First-principles data

delafossite YCuO₂ [R3̄m], silver incorporated on the copper sublattice, 1 in 7 by DFT-r2SCAN → unit cell dimension a 3.526 Å, lattice constant c 17.21 Å, average distance from the impurity site to the 2 nearest atoms 2.042 Å, relative change in mean atomic volume 0.865 %
LiLa2AuO2Se2 [P-4m2] by DFT-PBEsol → unit cell dimension a 4.084 Å, lattice constant c 8.927 Å
Ag-Cu compound Ag₄Cu₃ [R3̄m] by DFT-r2SCAN → unit cell dimension a 2.795 Å, lattice constant c 46.40 Å
zinc manganese oxide ZnMn₃O₇ [R3̄] by DFT-r2SCAN (remark: not the ground state) → unit cell dimension a 7.526 Å, lattice constant c 14.30 Å [experimental value: a = 7.55, c = 14.22 Å (X-ray diffraction)]
N2S3Cl2 [P21] by HSE06+D3 → unit cell dimension a 5.467 Å, lattice parameter b 8.831 Å, lattice constant c 6.559 Å, D_calc 2.086 g/cc, mean nearest-neighbour (NN) spacing 1.804 Å, conventional unit cell angle β 101.3 deg
Rh-Zn-In compound Rh₂ZnIn₅ [P4₂/m] by DFT-r2SCAN → unit cell dimension a 6.903 Å, lattice constant c 7.204 Å, D_calc 8.179 g/cc, mean nearest-neighbour (NN) spacing 2.613 Å, shortest interatomic distance 2.591 Å
silver thallium vanadium fluoride AgTlVF₆ [F4̄3m] by DFT-r2SCAN → unit cell dimension a 8.510 Å
silver indium telluride AgInTe₂ [I4̄2d], gold incorporated on the indium sublattice, 1 in 8 by DFT-r2SCAN → unit cell dimension a 6.455 Å, lattice constant c 12.89 Å, average distance from the impurity site to the 4 nearest atoms 2.716 Å, relative change in mean atomic volume -1.531 %
NiAs-type BaO [P6₃/mmc], titanium incorporated on the barium sublattice, 1 in 18 by DFT-r2SCAN → unit cell dimension a 3.784 Å, lattice constant c 6.694 Å, average distance from the impurity site to the 6 nearest atoms 2.540 Å, relative change in mean atomic volume 1.025 %
SnSi4C5 [R3m] by DFT-r2SCAN → unit cell dimension a 3.175 Å, lattice constant c 39.22 Å
scandium indium aluminum nitride ScIn₂AlN₄ [Amm2], zirconium incorporated on the scandium sublattice, 1 in 4 by DFT-r2SCAN → unit cell dimension a 3.409 Å, lattice parameter b 6.873 Å, lattice constant c 9.587 Å, average distance from the impurity site to the 4 nearest atoms 2.070 Å, relative change in mean atomic volume 1.164 %
Ag₂AsSe₃ [Imm2] by DFT-r2SCAN → unit cell dimension a 4.593 Å, lattice parameter b 12.05 Å, lattice constant c 5.612 Å, D_calc 5.641 g/cc, mean nearest-neighbour (NN) spacing 2.482 Å, shortest interatomic distance 2.366 Å